At the DFT-r2SCAN level, BiPO4 in P21/m, monoclinic shows a volume of 13.6 Å^3/atom. In experiments on BiPO4 (P21/m), the volume is 13.44 Å³/atom (diffraction).